Zr₃TiO₈ (zirconium titanium oxide) (space group Amm2, #38), -1% uniaxial strain along [100] by rigid-ion Morse (force field) (remark: doubtful) -> E_strain 0.891 meV per atom, uniaxial tensile stress (negative in compression) -2.608 GPa
NiSO₄ (space group Cmcm, #63) by r2SCAN -> theoretical k-mesh bandgap (can be wider than the actual bandgap, values under 0.1 eV given as 0) 2.76 eV
LaNbO4 (space group P-4m2) by PBEsol -> D_calc 6.635 g cm⁻³, average nearest-neighbor distance 2.150 Å, length of lattice vector a 3.605 Å, c-axis lattice parameter 5.695 Å, ⟨dNN⟩ (La site, 4-fold coordination) 2.277 Å; vs experimental value: LaNbO4 (monoclinic, C2/c): density = 5.906 g/cm³ (powder, X-ray density, XRD unit cell)
RuCo₃NiSi₁₀ (ruthenium cobalt nickel silicide) (space group Cm, #8) by PET-OMat-S (machine-learned potential) -> ΔEf -0.40 eV per atom
LiCr4Ni3O12 (space group Im-3) by PBE+U -> ΔEf -1.68 eV per atom
Sn2TiTaO6 (space group Pmm2), +1% biaxial strain in the (001) plane by r2SCAN -> average volume per atom 13.2 Å³ per atom
NiAl (space group P213) by PBEsol -> average volume per atom 12.0 Å³ per atom; vs experimental value: NiAl (Pm-3m): volume = 11.96 Å³/atom (diffraction)
ZrWMo₂Se₂Te₆ (space group Pm, #6), at 4 GPa by LDA -> average volume per atom 22.5 Å³ per atom
Sn₃Ge₃Si₆N₁₆ (space group P1, #1), -0.75% biaxial strain in the (010) plane by PBEsol (remark: doubtful) -> hole effective mass (harmonic mean over directions) 1.615 mₑ
In₂GaAs₃ (indium gallium arsenide) (space group I-4m2, #119) by PBEsol -> bulk modulus B 59 GPa
kieserite-type MgH2SeO5 (space group C2/c), -1.5% uniaxial strain along [010] by PBE -> average volume per atom 11.2 Å³ per atom
LaTaSe₄ (lanthanum tantalum selenide) (space group Cmc2₁, #36), at 0.5 GPa by PBE -> average volume per atom 26.5 Å³ per atom
Sr₂HfTiO₆ (strontium hafnium titanium oxide) (space group Pmm2, #25) by SevenNet-0 (machine-learned potential) (remark: without LO-TO splitting) -> ω_max(Γ) 744 cm-1
ZrNb3C4 (space group R-3m) by CHGNet 0.3.0 (machine-learned potential) -> average volume per atom 11.8 Å³ per atom
MnHgSe2 (space group R3m) by r2SCAN (remark: not the ground state; doubtful: it includes the strain energy of another functional's geometry) -> ΔEf -0.57 eV per atom
TiSn₃O₈ (titanium tin oxide) (space group Pmmm, #47) by LDA (remark: doubtful: it includes the strain energy of another functional's geometry) -> ΔEf -2.16 eV per atom
In₃MnNi₂O₉ (indium manganese nickel oxide) (space group Cmcm, #63) by PBE+U -> ΔEf -1.62 eV per atom
NbWS₄ (niobium tungsten sulfide) (space group Cm, #8) by GFN1-xTB (tight binding) -> density of states within about 0.2 eV of the Fermi energy 0.721 states/eV per atom
rocksalt SnP (space group Fm-3m, #225), -1.5% uniaxial strain along [001] by PBEsol -> density of states within about 0.2 eV of the Fermi energy 0.316 states/eV per atom, E_strain 2.423 meV per atom, uniaxial tensile stress (negative in compression) -2.662 GPa
alpha-Sn (space group Fd-3m, #227) by PBE -> density of states within about 0.2 eV of the Fermi energy 0.058 states/eV per atom
B1 AlN by PBE -> arithmetic mean of the Voigt and Reuss shear moduli 216.0 GPa, E_VRH 504.8 GPa, elastic stiffness c11 428.4 GPa, elastic stiffness c12 166.3 GPa, elastic stiffness c44 302.1 GPa; vs experimental value: AlN (P63mc): shear modulus = 137 GPa (ceramic, 298 K, hot-pressed), Young's modulus = 308 GPa (ceramic, 298 K, dense)
rutile GeO₂, +1% biaxial strain in the (001) plane by PBEsol -> E_strain 1.859 meV per atom, direction-averaged in-plane stress σip (positive for tension) 3.459 GPa
TiGeSi (space group C2/c, #15) by PBEsol -> density of states within about 0.2 eV of the Fermi energy 0.360 states/eV per atom
cubic LaTiO₃ (space group Pm-3m, #221), +2.4% biaxial strain in the (001) plane, other dimensions held by optB88-vdW -> density of states within about 0.2 eV of the Fermi energy 0.469 states/eV per atom, E_strain 17.30 meV per atom, direction-averaged in-plane stress σip (positive for tension) 9.262 GPa